Simulation summary

According to DFT (PBEsol), Ti3TaMn4 [C2/m] has a K0 of 214 GPa.
At the MACE-MPA-0 (machine-learned potential) level, Cr2Pt2AgAu3 [Fmmm] shows a K0 of 152 GPa.
According to DFT (r2SCAN), In2Se4Zn [P-42m, no. 111] has a K0 of 41 GPa.
According to DFT (PBEsol), AlCdCoRh [F-43m, no. 216] has a K0 of 178 GPa.
At the PET-OMat-S (machine-learned potential) level, Nb4RuAlC2 [P-6m2] shows a K0 of 195 GPa.
According to Stillinger-Weber (force field), ordered Cd0.6Zn0.4S0.4Te0.6 [Imm2, no. 44] has a K0 of 53 GPa.
According to DFT (PBEsol), Ac2MnO4 [I4/mmm, no. 139] has a K0 of 135 GPa.
At the HSE12s level, TaTi5 [P-62m, no. 189] shows a K0 of 143 GPa.
At the SevenNet-l3i5 (machine-learned potential) level, CoInNi2 [I-4m2, no. 119] (remark: doubtful: it relaxed to a cell whose proportions differ from the given one's by over 8%) shows a K0 of 150 GPa.
When AgGaTe2 (I-42d) is measured, the bulk modulus is 41.21 GPa (powder). At the optB86b-vdW level, AgGaTe2 [P-4m2, no. 115] shows a K0 of 45 GPa.
At the PET-OMat-S (machine-learned potential) level, ClCoLaNb2O7 [P4/mmm, no. 123] shows a K0 of 135 GPa.
According to PET-MAD-S 1.6 (machine-learned potential), CdCu2S2Se2Sn [P1, no. 1] (P1 order with 50% unlike pairs) has a K0 of 62 GPa.
According to DFT (PBEsol), CdLa2MnO6 [R-3, no. 148] has a K0 of 145 GPa.
According to PET-OMat-S (machine-learned potential), AlAs2Ga5Sb4 [Cm, no. 8] has a K0 of 48 GPa.
At the DFT (PBEsol) level, B4LaNb [P6/mmm, no. 191] shows a K0 of 206 GPa.
At the rigid-ion Morse (force field) level, NiO4Sr3 [R-3c, no. 167] shows a K0 of 73 GPa.
According to PET-OMat-S (machine-learned potential), NaPrRuH6 [P4/nmm] has a K0 of 39 GPa.
At the DFT (r2SCAN) level, FeGeSn2Sr [I4mm, no. 107] shows a K0 of 55 GPa.
According to MACE-MPA-0 (machine-learned potential), CoMoRu2 [Cmcm, no. 63] has a K0 of 274 GPa.
According to DFT (r2SCAN), Pd4RuTa [F-43m, no. 216] has a K0 of 207 GPa.
At the PET-OMat-S (machine-learned potential) level, MgFePd6 [Cmcm] shows a K0 of 116 GPa.
At the SevenNet-0 (machine-learned potential) level, NaBeAs [P4/nmm] shows a K0 of 53 GPa.
At the MACE-MPA-0 (machine-learned potential) level, ordered In0.25Ga0.25Al0.5Sb [P222, no. 16] (remark: doubtful: the cell is unstable against strain in DFT) shows a K0 of 48 GPa.
At the DFT (PBEsol) level, NiO4Se [Cmcm, no. 63] (remark: not the ground state) shows a K0 of 84 GPa.